DFT results

Calculations on Ga7HgAs8 [#115] (two solute atoms far from each other) with DFT-r2SCAN yield a calculated occupied-unoccupied gap of 0.000 eV. Calculations on InGa2Al3P6 [#1] with DFT-r2SCAN yield a calculated band gap E_g of 1.78 eV. Calculations on a La_Y center in Y2O3 [#167] (1-in-12 replacement) with DFT-PBE yield a ΔE_sub of 0.54 eV. Calculations on the (1 0 0) surface of ScTaO4 [#119] (5.9 Å slab) with DFT-r2SCAN yield an E_vac − E_VBM of 6.52 eV. With PET-OMat-S (machine-learned potential), we obtain for Ge3C [#187] a formation energy per atom of 0.56 eV per atom. With HSEsol, we obtain for an atomically thin sheet of Bi3SbSeTe5 [#8] (2L) a calculated band gap E_g of 0.86 eV. Calculations on antifluorite Li2Se with DFT-HSE06 yield a calculated max. energy gap near E_F of 3.815 eV and a calculated occupied-unoccupied gap of 3.815 eV. With DFT-PBEsol, we obtain for an atomically thin sheet of Ga2SeS [#156] (2L) a calculated minimum direct energy gap of 1.746 eV. Calculations on a V_Bi^0 center in a sheet of BiSbTe3 (20-site supercell) with DFT-PBE (remark: doubtful) yield a work function φ of 5.19 eV. With HSE06@PBE, we obtain for Ga2TeSe [#186] a calculated band gap E_g of 1.07 eV. Experiment gives GaTe0.5Se0.5 (alloy, monoclinic, C2/m) a band gap of 1.8 eV (nanostructure, photoluminescence). With AM05, we obtain for 3C-SiC [F-43m] an elastic Debye temperature θ_D of 1146 K. As measured, it has a Debye temperature of 1200 K (3C, quoted as acoustic-phonon Debye temperature, approximate). Calculations on Bi3SbS2Se4 [#8] with r2SCAN+D3(BJ) yield a harmonic average of the effective mass of holes over crystal directions of 0.308 m0. With DFT-HSE06, we obtain for Pb2ScTaO6 [#38] a calculated max. energy gap near E_F of 3.915 eV and a calculated occupied-unoccupied gap of 3.915 eV. With PET-OMat-S (machine-learned potential), we obtain for a Li_i^0 center in ScYSi2O7 [#5] (33-atom host supercell, chemical potentials taken from the elemental phases) a formation enthalpy of -0.13 eV. Calculations on Pt3TeSe5 [#156] with r2SCAN+rVV10 (remark: doubtful: the average over energy may be far from the value at the Fermi level itself, and can even change the other way) yield an average DOS within approximately ±0.4 eV of the Fermi level of 0.222 states/eV per atom. With PBE+D3(BJ), we obtain for a sheet of BiSbSeTe2 [R3m] (2 layers) (remark: doubtful) an E_vac − E_CBM of 5.02 eV. With PBE+D3(BJ), we obtain for an atomically thin sheet of MoSSe [#164] (3L) (remark: doubtful) an E_vac − E_VBM of 5.23 eV. With DFT-r2SCAN, we obtain for the (1 0 0) surface of Li3PS4 [#121] (8.3 Å slab) (remark: doubtful: it includes the strain energy of another functional's geometry) a surface energy of 0.55 J m-2. With PBE+D3(BJ), we obtain for an atomically thin sheet of Hf4Se4Te3S [#156] (2L) (remark: doubtful) an average DOS within approximately ±0.2 eV of the Fermi level of 0.141 states/eV per atom. With DFT-PBEsol, we obtain for a V_Al^0 center (2-fold site) in BaFe2Al9 [#191] (24-site supercell) a mean outward relaxation of the nearest neighbours around the defect of -0.096 angstrom and a maximum host-atom displacement of 0.096 angstrom. Calculations on the (0 1 0) surface of NbAl [#65] (12.9 Å slab) with DFT-PBEsol yield an average nearest-neighbor distance of 2.770 angstrom, a slab thickness between the outermost nuclei of 10.67 angstrom and a minimum distance between any two atoms of 2.769 angstrom. With DFT-PBEsol, we obtain for LiZnPTeSe3 [#1] a formation energy per atom of -0.40 eV per atom. With PET-OMat-S (machine-learned potential), we obtain for a neutral Sb vacancy in La4Sb3 [I-43d] (28-atom cell, La-rich) a formation enthalpy of 0.84 eV. With DFT-PBE, we obtain for K3RbNi2O4 [Amm2] an average distance from K to its 5 nearest neighbors of 2.875 angstrom.